Calculated properties

B19 MoIr [Pmma, #51] (-2% uniaxial strain along [001]) was studied in DFT-PBEsol, where its atomic volume equals 14.4 Å3/atom. Experiment gives unstrained MoIr (Pmma) a volume of 14.64 Å³/atom (diffraction).